According to PET-OMAD-S (machine-learned potential), In4AgAu7Bi2Sb2 [Cm] has a formation energy of -0.10 eV atom⁻¹.

According to DFT (PBEsol), MnN [Fm-3m] (remark: not the ground state) has a DOS within ~0.4 eV of EF of 0.619 states/eV per atom, a spin polarization near the Fermi level of -22.72 % and a largest atomic spin magnetic moment of 2.385 Bohr magnetons. In experiments on MnN (theta-MnN, tetragonally distorted NaCl type, I4/mmm), the ordered moment is 3.3 μB (for Mn, 300 K, neutron powder diffraction).

According to BEEF-vdW, a slab cut parallel to the (110) plane of Ag3CuAl2 (about 9 Å thick (on the ordered crystal's own axes), with Au for the outermost Ag) (remark: doubtful) has a DOS within ~0.2 eV of EF of 0.303 states/eV per atom.

At the r2SCAN+SOC level, Sb_Sn in Nb5Sn [C2/m] (1 in 4) (remark: doubtful: it includes the strain energy of another functional's geometry) shows a substitution energy of -0.23 eV.

At the DFT (PBEsol) level, Zn3SSe2 [I-4m2] shows a V/N of 21.3 Å3/atom.

According to DFT (PBEsol), the (001) facet of MnNiP [P4/nmm] (11.6 Å film) has a vacuum work function of 3.91 eV.

At the hybrid DFT (HSE06) level, Bi substituting for Te in MnTe [I-4m2] (1 in 16) shows a calculated maximum bandgap in the neighbourhood of the Fermi energy of 1.424 eV, a calculated energy gap between occupied and unoccupied states of 0.517 eV and a largest atomic spin magnetic moment of 4.406 Bohr magnetons. Measurements on undoped MnTe (hexagonal, P63/mmc) find an optical gap of 1.35 eV (80 K, optical absorption).

According to BEEF-vdW, Y2Sc2GeBiTe2 [P2/m] has a DOS within ~0.4 eV of EF of 0.393 states/eV per atom and an E_mix (ref. Sc4GeBiTe2 and Y4GeBiTe2, both P2/m) of 34.46 meV atom⁻¹.